Calculated properties

Within r²SCAN+rVV10 with HSE06 band edges, cubic ZnSe(110) on top of tetragonal ZnF2(110), lattice match 2 is found to have a valence band offset E_v(ZnSe) − E_v(ZnF2) of 3.74 eV and a conduction band offset E_c(ZnSe) − E_c(ZnF2) of -0.0717 eV. Al5TiO9 (P-1) was studied in r²SCAN, where its largest atom-resolved magnetic moment equals 0.64 μB, its saturation magnetisation μ_0M_s equals 0.00 T and its energy by which FM order is favored over the best competing order equals -7 meV per magnetic atom. Within r²SCAN+rVV10 with HSE06 band edges, cubic SiGe(110) on top of tetragonal SnO2(110) is found to have a valence band offset E_v(SiGe) − E_v(SnO2) of 3.18 eV and a conduction band offset E_c(SiGe) − E_c(SnO2) of 1.33 eV. a Ru contact to In2AsP(110) was studied in r²SCAN with HSE06 band edges (remark: this method failed a lab check: a barrier's change between two contacts on one III–V crystal; this method failed a lab check: a barrier's change between two nitrides or other such compounds on Si or Ge), where its Schottky barrier Φ_n equals -0.242 eV and its Schottky barrier Φ_p equals 0.993 eV. Within r²SCAN, ErTaIr6 (P4/mmm) (remark: 4f moments left out) is found to have a net spin moment of 0.0 μB per atom. Within r²SCAN+rVV10 with HSE06 band edges, cubic Ge(110) on top of monoclinic ScAl3N4(010) [wurtzite (11-20)] is found to have a valence band offset E_v(Ge) − E_v(ScAl3N4) of 2.94 eV and a conduction band offset E_c(Ge) − E_c(ScAl3N4) of -1.43 eV. Within r²SCAN+rVV10, P-3m1 ZrTe2(0001) on Fm-3m CaF2(111) (remark: this method failed a lab check: work of separation) is found to have a work of interfacial separation of 0.302 J/m^2. Within BEEF-vdW, Ti3InB4 (P-6m2) is found to have a mass density of 5.52 g/cm³, an energy above the convex hull of competing phases of 7 meV/atom and a total DOS at the Fermi energy of 0.29 per eV per atom. trigonal SrMg2Bi2(10-11) on top of trigonal CaMg2Bi2(10-11) was studied in r²SCAN+rVV10 with HSE06 band edges, where its valence band offset E_v(SrMg2Bi2) − E_v(CaMg2Bi2) equals -0.134 eV and its conduction band offset E_c(SrMg2Bi2) − E_c(CaMg2Bi2) equals -0.140 eV. Within r²SCAN+rVV10, Fm-3m LiF(100) on R-3m KTbS2(10-14) is found to have a work of interfacial separation of 0.452 J/m^2, a minimum distance across the interface d_min of 2.40 Å and a potential step due to the interface dipole of -0.799 eV. Ta8Ge (I4/mmm) was studied in r²SCAN, where its mass density equals 15.84 g/cm³, its energy above the convex hull of competing phases equals 80 meV/atom, its crystal binding energy relative to isolated atoms equals 7.57 eV/atom and its total DOS at the Fermi energy equals 0.78 per eV per atom. cubic BaSnO3(100) on top of cubic CaO(100) was studied in r²SCAN+rVV10 with HSE06 band edges, where its valence band offset E_v(BaSnO3) − E_v(CaO) equals -0.674 eV and its conduction band offset E_c(BaSnO3) − E_c(CaO) equals -3.40 eV. Within r²SCAN with HSE06 band edges, a RhGe contact to CdSe(10-10) (remark: this method failed a lab check: a barrier's change between two contacts on one III–V crystal; this method failed a lab check: a barrier's change between two nitrides or other such compounds on Si or Ge) is found to have a Schottky barrier Φ_n of 0.145 eV and a Schottky barrier Φ_p of 1.27 eV. Within r²SCAN+rVV10, cubic SrF2(110) with a cubic MgAl2O4(110) overlayer is found to have a work of interfacial separation of 1.05 J/m^2, a minimum distance across the interface d_min of 1.80 Å and a potential step due to the interface dipole of 1.34 eV. Within rev-vdW-DF2, NaB13C2 (Imma) is found to have a net spin moment of 0.0 μB per atom. Within r²SCAN+rVV10, rhombohedral LaAlO3(10-14) with a cubic ScNiBi(110) overlayer is found to have a work of interfacial separation of 1.61 J/m^2, a minimum distance across the interface d_min of 2.04 Å and a potential step due to the interface dipole of 1.06 eV. Within r²SCAN+rVV10, I4/mmm In(101) on Fm-3m Rb2PtCl6(111) (remark: this method failed a lab check: work of separation) is found to have a work of interfacial separation of 0.404 J/m^2. Within r²SCAN, a Ni2Si contact to Ge(111) is found to have an interfacial energy of 1.04 J/m^2. the interface of GaN with Al0.75Ga0.25N, (0001) orientation, at the in-plane lattice constant of Al0.3125Ga0.6875N was studied in HSE06 + SOC, where its conduction band offset E_c(Al0.75Ga0.25N) − E_c(GaN) equals 0.902 eV, its calculated E_g(GaN) equals 3.27 eV and its calculated E_g(Al0.75Ga0.25N) equals 4.70 eV. Within r²SCAN+rVV10, BeGeN2 (R3m) is found to have a calculated minimum direct band gap of 2.30 eV. Measurements on BeGeN2 (Pmc21) find a band gap of 4.9 eV (powder, diffuse reflectance). Pm-3m ScPt3(100) on P42/mmc PtS(112) was studied in r²SCAN+rVV10, where its minimum distance across the interface d_min equals 2.26 Å and its potential step due to the interface dipole equals -0.584 eV. Within r²SCAN, Mg3PN(100) (Pm-3m) (remark: may be polar) is found to have a surface energy γ of 1.5 J/m^2. LiHf3Re2 (P-3m1) was studied in r²SCAN, where its mass density equals 14.54 g/cm³, its energy above the convex hull of competing phases equals 33 meV/atom, its crystal binding energy relative to isolated atoms equals 6.18 eV/atom and its total DOS at the Fermi energy equals 0.58 per eV per atom. SiH/SnSe2 bilayer was studied in r²SCAN+rVV10 (remark: unreliable, as it has next to no gap), where its interfacial binding energy (E_b) equals 8.21 meV/Å^2, its interfacial distance equals 2.72 Å and its interface dipole barrier equals -0.0826 eV. trigonal GeO2(10-10) on top of trigonal Ba5Nb4O15(0001) was studied in r²SCAN+rVV10 with HSE06 band edges, where its valence band offset E_v(GeO2) − E_v(Ba5Nb4O15) equals -1.62 eV and its conduction band offset E_c(GeO2) − E_c(Ba5Nb4O15) equals -0.288 eV. In0.5Al0.0625Ga0.4375As/In0.25Al0.75As on InP(001) was studied in HSE06 + SOC, where its conduction band offset E_c(In0.25Al0.75As) − E_c(In0.5Al0.0625Ga0.4375As) equals 0.735 eV, its valence band offset E_v(In0.5Al0.0625Ga0.4375As) − E_v(In0.25Al0.75As) equals 0.276 eV, its calculated E_g(In0.5Al0.0625Ga0.4375As) equals 0.742 eV and its calculated E_g(In0.25Al0.75As) equals 1.75 eV. Within r²SCAN+rVV10, hexagonal CuAlO2(10-10) with a cubic LiF(100) overlayer is found to have a work of interfacial separation of 0.592 J/m^2, a minimum distance across the interface d_min of 1.86 Å and a potential step due to the interface dipole of -1.77 eV. VWB3 (Cmcm) was studied in r²SCAN, where its mass density equals 10.04 g/cm³, its energy above the convex hull of competing phases equals 23 meV/atom, its crystal binding energy relative to isolated atoms equals 6.84 eV/atom and its total DOS at the Fermi energy equals 0.36 per eV per atom. a Hf(0001) coating on rock salt-type LiF(110) was studied in r²SCAN+rVV10 with HSE06 band edges, where its Schottky barrier Φ_n equals 4.49 eV. a Nb(110) coating on HfO2(001) (baddeleyite type) was studied in r²SCAN+rVV10 with HSE06 band edges, where its Schottky barrier Φ_n equals 1.40 eV. Within r²SCAN+rVV10, orthorhombic Bi2MoO6(120) with a rhombohedral InF3(01-12) overlayer is found to have a work of interfacial separation of 0.575 J/m^2, a minimum distance across the interface d_min of 2.07 Å and a potential step due to the interface dipole of -0.132 eV. cubic AgCl(100) on top of orthorhombic Sb2Se3(100) was studied in r²SCAN+rVV10 with HSE06 band edges, where its valence band offset E_v(AgCl) − E_v(Sb2Se3) equals -0.314 eV and its conduction band offset E_c(AgCl) − E_c(Sb2Se3) equals 0.704 eV.